First-principles data

Task: estimate the r²SCANh result for Th2N2Te [I4/mmm].
Answer: average volume per atom 22 Å^3/atom
As measured, it has a volume of 21.81 Å³/atom (diffraction).